DFT results

| Formula | Symmetry | Case | Functional | Remark | Result | experimental value |
|---|---|---|---|---|---|---|
| α-HgS | - | -0.8% biaxial strain in the (11-20) plane | PBEsol+D3 | without LO-TO splitting | ω_max(Γ) 315 cm⁻¹ | unstrained HgS (P3121): highest zone-centre phonon = 342 cm⁻¹ (Raman and infrared spectroscopy) |
| MgCd2ZnS3O | Pm | - | MACE-MPA-0 (machine-learned potential) | - | bulk elastic modulus 61 GPa | - |
| Cs2Y2MgCdSe6 | Amm2 | - | r2SCAN meta-GGA | - | mh* (harmonic average over directions) 0.674 m_0 | - |
| TiMo3Si2C6 | P3m1 | +0.75% uniaxial strain along [0001] | MACE-MPA-0 (machine-learned potential) | without LO-TO splitting | ω_max(Γ) 651 cm⁻¹ | - |